First-principles data

formula, symmetry, system, observed, method, remark, result
AgPdMg2, P4/mmm, -, -, DFT (PBE), -, electronic DOS in a window of about ±0.2 eV centered on the Fermi energy 0.350 states/eV per atom; mean Fermi velocity ⟨v_F⟩ 9.587 10⁵ m/s
pentlandite nonacobalt octasulfide, -, "biaxial ε_∥ = +2%, (001) plane", -, DFT (PBEsol), -, electronic DOS in a window of about ±0.4 eV centered on the Fermi energy 0.437 states/eV per atom; E_strain 8.667 meV/atom; mean in-plane normal stress in the tension-positive convention 5.210 GPa
GaInCu2O4, Pmma, -, -, SevenNet-0+D3(BJ) (machine-learned potential), -, Hill shear modulus 36.10 GPa; modulus of elasticity (Hill average) 99.92 GPa; Poisson's ratio (Hill) 0.384; polycrystalline longitudinal sound velocity 5.553 km/s; transverse acoustic velocity v_T in polycrystalline form 2.412 km/s; elastic Debye temperature θ_D 348.9 K
YMg2PO6, Cc, cell parameters taken from Mg2YVO6, -, DFT (PBE), -, theoretical direct band gap 2.840 eV
VTiHfN3, P3m1, at 16 GPa, -, r2SCAN meta-GGA, -, electronic DOS in a window of about ±0.2 eV centered on the Fermi energy 0.455 states/eV per atom
Cu2ScAlO4, P-3m1, -, -, WC, -, m_e* 0.57 m₀
In3BN4, Cmc2_1, -, -, DFT (PBE), -, theoretical direct band gap 0.263 eV
CaAl2Si2, P-3m1, -, "a = 4.137, c = 7.131 Å (trigonal CaAl2Si2-type, 298 K, single crystal X-ray diffraction)", DFT (PBEsol), -, lattice parameter a 4.131 Å; c 6.982 Å; mass per unit volume 2.417 g/cm3; mean nearest-neighbor separation 2.602 Å
InSc4N5, C2/m, -2% [100] uniaxial strain, -, DFT (PBEsol), -, longest Sc–X distance (X = first-shell neighbor) 2.269 Å; mean transverse strain ε_trans 0.424 %
Ga2TeSe, P-6m2, "biaxial ε_∥ = -1.2%, (0001) plane", "GaTe0.5Se0.5 (alloy, monoclinic, C2/m): band gap 1.8 eV (nanostructure, photoluminescence)", GW (G₀W₀@PBE), -, theoretical VBM–CBM gap 1.1 eV
MoWTe4, P-6m2, -, -, DFT-LDA, -, V/N 24 Å^3/atom
Sc2Se2Te, R3m, -, -, PBE+D3(BJ), -, Hill shear modulus 24.79 GPa; modulus of elasticity (Hill average) 61.04 GPa; elastic stiffness c11 95.20 GPa; elastic stiffness c12 22.23 GPa; elastic stiffness c13 15.41 GPa
MoS2, -, "sheet, +4.5% biaxial strain in its plane", -, revTPSS, -, harmonic mean of the directional hole effective masses 1.527 m₀; E_strain 57.33 meV/atom; mean normal membrane stress (tension positive) 6.544 N/m
Nb2SrLi2Se7, I4/mmm, -, -, MACE-MPA-0 (machine-learned potential), -, frequency of the lowest Γ-point optical mode (negative values denote imaginary frequencies) -102.9 cm-1
Ag2TlI3, Cmcm, -, -, SevenNet-0 (machine-learned potential), -, V/N 40 Å^3/atom
WC-type niobium mononitride, -, "biaxial ε_∥ = -0.5%, (0001) plane", -, DFT-LDA, -, frequency of the lowest Γ-point optical mode (negative values denote imaginary frequencies) 541.0 cm-1
Cd4Se3Te, Cm, [010]–[100] shear strain: +3.38%, -, WC, -, harmonic mean of the directional hole effective masses 0.128 m₀; E_strain 1.074 meV/atom; shear stress σ_s 0.349 GPa
Cu5Mg3S7Se, P3m1, -, -, MACE-MPA-0 (machine-learned potential), -, Hill shear modulus 16.68 GPa; modulus of elasticity (Hill average) 45.81 GPa; elastic stiffness c11 86.42 GPa; elastic stiffness c12 52.19 GPa; elastic stiffness c13 41.80 GPa; elastic stiffness c33 97.34 GPa
Ti4ZrN5, R-3m, -, -, PET-OMat-S (machine-learned potential), -, Hill shear modulus 147.7 GPa; modulus of elasticity (Hill average) 373.2 GPa; elastic stiffness c11 446.8 GPa; elastic stiffness c12 157.2 GPa; elastic stiffness c13 180.3 GPa; elastic stiffness c33 433.7 GPa
GaInS2, P-6m2, -, -, r²SCAN+D3(BJ)-ATM, -, frequency of the lowest Γ-point optical mode (negative values denote imaginary frequencies) 20.29 cm-1
SnHfSO, P3m1, -, -, DFT (PBEsol), without LO-TO splitting, top zone-centre optical mode 433 cm-1
Pd2Co3Fe, P3m1, -, -, EAM (force field), -, V/N 13 Å^3/atom
phosphorus(V) fluoride, P6_3/mmc, -, -, rev-vdW-DF2, -, V/N 14 Å^3/atom
CsReN2F2, C2/c, +2% uniaxial strain along [100], -, PET-OMat-S+D3(BJ) (machine-learned potential), -, E_strain 0.746 meV/atom; applied uniaxial stress (σ > 0 for tension) 0.692 GPa